DFT results

monoclinic B3NPAs (space group Cm), N_{As} (q = 0), 24-site supercell by r²SCAN => average outward breathing displacement of the defect's nearest neighbours -0.167 Å, greatest distance moved by any host atom 0.363 Å
Bi2O2ClBr, 2D slab, at an in-plane biaxial strain of -2% by WC (remark: doubtful) => electron affinity 4.49 eV
SrPd2Zn (space group C2/m), neutral Sr vacancy (20-fold site), 36-atom cell by r2SCAN+SOC => density of electronic states g(E) within roughly 0.4 eV on either side of the Fermi level 0.312 states/eV per atom
trigonal WMoSe2Te2 (space group P-3m1), Nb_{W}, substitution level 1/6 by mBEEF (remark: doubtful: it includes the strain energy of another functional's geometry) => substitution energy E_sub -1.27 eV
zircon-type ScVO4 by HSE06 => calculated widest DOS gap near the Fermi level E_F 4.252 eV, calculated gap between the highest occupied and lowest unoccupied levels 4.252 eV; vs expt.: optical gap 3.49 eV (77 K, lowest band of the luminescence excitation spectrum)
orthorhombic Pd2B (space group Pnnm), Ag_{Pd}, substitution level 1/16 by r²SCAN => cell parameter a 4.651 Å, lattice constant b 5.234 Å, c lattice constant 3.158 Å, ⟨d_NN⟩ (dopant site, 3-fold coordination) 2.282 Å, relative change in volume per atom 1.012 %
LaLu2AlO6 (space group Pmn21), (010) surface, 11.1 Å film by PBEsol => electron affinity 1.78 eV
trigonal Mg2Ir3Sb(10-10) (space group P-3m1), 15.3 Å slab by HSE06 => E_vac − E_F 4.21 eV
tetragonal VO2 (space group I4/m) by SevenNet-0 (machine-learned potential) (remark: doubtful: it relaxed to a cell whose proportions differ from the given one's by over 8%) => mean atomic volume 12.6 Å3/atom; vs expt.: VO2 (P21/c): volume 9.79 Å³/atom (diffraction)
tetragonal Ni3AgAl4 (space group P4/mmm), Co_{Ni} (site 1 of 2), substitution level 1/12 by HSE06 => substitution energy E_sub 0.93 eV
Pb4Cd2Se5Te (space group P-3m1), (10-10) surface, 11.0 Å film by PBEsol => γ_surf 0.45 J/m^2
cubic MgTiNi4 (space group F-43m), V_{Mg} (q = 0), 24-site supercell by r²SCAN => average outward breathing displacement of the defect's nearest neighbours -0.056 Å, greatest distance moved by any host atom 0.240 Å
tetragonal Gd2CoAl4Ge2(1 0 0) (space group I4/mmm), 8.2 Å slab by PBEsol => net magnetization 1.62 μB per atom
hexagonal Hf5MoN6(10-10) (space group P-62m), 9.2 Å slab by r²SCAN => E_vac − E_F 3.90 eV
hexagonal Pt2B (space group P63/mmc), Ti_{Pt}, substitution level 1/16 by MS0 => substitution energy E_sub -1.48 eV
Ca3CuN2O (space group P4/mmm) by r²SCAN => mean atomic volume 14.9 Å3/atom
tetragonal PoGa2Se4(1 0 1) (space group I4/m), 9.7 Å slab by LDA => γ_surf 0.54 J/m^2
trigonal W2V2S5Se3 (space group P3m1), F_{i} (q = 0), 36-site supercell by r2SCAN+D3(BJ) => greatest distance moved by any host atom 0.589 Å
monoclinic VNbO4(1 1 0) (space group C2/m), 11.0 Å slab by HSE06 => γ_surf 0.78 J/m^2
AgSbSe (space group Pnma) by PBEsol (remark: without LO-TO splitting) => top zone-centre optical mode 222 cm-1
hexagonal MoNiCu (space group P-6m2), V_{Ni} (q = 0), relative to the pure elements, supercell of 36 atoms by MACE-MPA-0 (machine-learned potential) => E_f 1.84 eV
trigonal Sc2Au3In (space group P-3m1), In_{Sc} (q = 0) (next to 8 Au, 3 In and 3 Sc), 36-site supercell by r²SCAN => density of electronic states g(E) within roughly 0.4 eV on either side of the Fermi level 0.444 states/eV per atom
Ti2Al (space group P-62m), (10-10) surface, 8.7 Å film by PBEsol => γ_surf 1.91 J/m^2
tetragonal LaIr4Ge6(0 0 1) (space group I-42m), 4.5 Å slab by HSE06 => E_vac − E_F 4.90 eV